TiO2 (P4_2/mnm), with the lattice vectors of SnO2 | HSE06 | calculated minimum direct band gap 2.992 eV [observed: unstrained TiO2 (rutile, P42/mnm): smallest direct gap = 3.2 eV]
NaLaZr2O6 (Cm) | PBE0 | calculated minimum direct band gap 6.158 eV
SnGeO4 (P2/c), (001)-plane biaxial strain: +2% | WC | calculated minimum direct band gap 0.756 eV
Ge2SiN4 (R3m) | HSE06 | calculated minimum direct band gap 3.245 eV
MgBr2 (P42/mnm) | r2SCAN | calculated minimum direct band gap 4.016 eV [observed: MgBr2 (P-3m1): band gap = 8.2 eV]
MgGeN2 (P3m1), -1% biaxial strain in the (0001) plane | HSE03 | calculated minimum direct band gap 1.120 eV [observed: MgGeN2 (Pna21): band gap = 4.28 eV (film, optical transmittance)]
CdSnS2 (R3m) | r2SCAN | calculated minimum direct band gap 1.018 eV
ZnSe (P6_3mc), with the lattice vectors of ZnS | r2SCAN+D3(BJ) | calculated minimum direct band gap 2.644 eV [observed: ZnSe (P63mc): band gap = 2.87 eV (at 15 K, by transmission spectroscopy, on a single crystal)]